First-principles data

Calculations on SrS3 [Aea2] with HSE yield a volume per atom of 25.5 Å³/atom.
Experimentally, SiS2 (I-42d) has a volume of 21.34 Å³/atom (diffraction). Calculations on silicon disulfide (SiS2) [No. 33] with DFT-LDA yield a volume per atom of 20.4 Å³/atom.
With PET-OMat-S (machine-learned potential), we obtain for intermetallic YPd2CuGa2 [No. 164] a volume per atom of 17.4 Å³/atom.
With PBE0, we obtain for Cu2MgO4Si [No. 12] a volume per atom of 10.2 Å³/atom.
Calculations on scandium(III) selenide (Sc2Se3) [No. 71] with GGA-PBEsol yield a volume per atom of 23.5 Å³/atom.
With rev-vdW-DF2, we obtain for cadmium mercury sulfide (CdHgS2) [No. 156] a volume per atom of 26.4 Å³/atom.
Calculations on Hg4S2SeTe [No. 8] with GGA-PBEsol yield a volume per atom of 28.3 Å³/atom.
With GGA-PBEsol, we obtain for CdInPSe [R3m] (-1.5% uniaxial strain along [0001]) a volume per atom of 26.5 Å³/atom.
In experiments on unstrained CdCN2 (R-3m), the volume is 13.10 Å³/atom (diffraction). With GGA-PBEsol, we obtain for CdCN2 [R-3m] (-1% biaxial strain in the (0001) plane) a volume per atom of 12.8 Å³/atom.
Calculations on magnesium vanadium germanide (MgVGe) [No. 129] (2 GPa) with PET-MAD-S 1.6 (machine-learned potential) yield a volume per atom of 16.5 Å³/atom.
Calculations on In2Ga2AlSb5 [R3m] with CAM-B3LYP+SOC yield a volume per atom of 31.2 Å³/atom.
With r²SCAN, we obtain for intermetallic Pt3Au2Cu [No. 164] a volume per atom of 15.4 Å³/atom.
With HSE, we obtain for intermetallic NbRuNiAl [No. 119] (2 GPa) a volume per atom of 13.7 Å³/atom.
With optPBE-vdW, we obtain for intermetallic Nb3Pd [No. 223] a volume per atom of 17.6 Å³/atom.
Calculations on lanthanum indium telluride (LaInTe2) [No. 160] (-1% uniaxial deformation along [11-20]) with DFT-LDA yield a volume per atom of 34.6 Å³/atom.
Calculations on YZn2AlSi [Imm2] with r2SCAN-L yield a volume per atom of 17.5 Å³/atom.
With r2SCAN-L, we obtain for radium yttrium molybdenum oxide (Ra2YMoO6) [No. 225] a volume per atom of 15.3 Å³/atom.
With HSE, we obtain for LuTiGa [P4/nmm] a volume per atom of 20.8 Å³/atom.
Calculations on intermetallic WRh [No. 51] ((010)-plane biaxial strain: +2.4%) with PET-OMat-S (machine-learned potential) yield a volume per atom of 15.4 Å³/atom.
With AM05, we obtain for indium aluminum nitride (In2AlN3) [No. 156] (-1% uniaxial deformation along [0001]) a volume per atom of 13.7 Å³/atom.
With GGA-PBEsol, we obtain for barium tungsten selenide (BaWSe4) [No. 141] a volume per atom of 35.0 Å³/atom.
Calculations on intermetallic RhPd [No. 187] with TM yield a volume per atom of 14.3 Å³/atom.
With PET-OMat-S (machine-learned potential), we obtain for RbLiSe [P4/nmm] a volume per atom of 27.2 Å³/atom.
Calculations on intermetallic ZrRuFeSn [No. 216] (+0.8% uniaxial deformation along [110]) with rMS-RPBEl yield a volume per atom of 16.0 Å³/atom.
With GGA-PBEsol, we obtain for Ge4HfN8Si [No. 160] a volume per atom of 10.3 Å³/atom.
With GGA-PBEsol, we obtain for barium manganese tungsten oxide (BaMnWO6) [No. 149] (-2% uniaxial deformation along [11-20]) a volume per atom of 14.1 Å³/atom.
With r²SCAN, we obtain for barium tritelluride (BaTe3) [No. 63] a volume per atom of 41.7 Å³/atom.
Measurements on B2Ba2CaO6 (C2/m) find a volume of 13.76 Å³/atom (diffraction). Calculations on B2Ba2CaO6 [No. 166] with DFT-LDA yield a volume per atom of 13.0 Å³/atom.
With r2SCANh+SOC, we obtain for CHf2N4 [No. 164] a volume per atom of 12.2 Å³/atom.
Calculations on intermetallic PdNi2AgSn2 [No. 65] ((100)-plane biaxial strain: +2.4%) with BEEF-vdW yield a volume per atom of 19.3 Å³/atom.
With MACE-MPA-0 (machine-learned potential), we obtain for Sc2AuAl3 [R-3m] a volume per atom of 18.0 Å³/atom.
Calculations on In2GaBSb4 [Pmm2] with r2SCAN+SOC yield a volume per atom of 28.8 Å³/atom.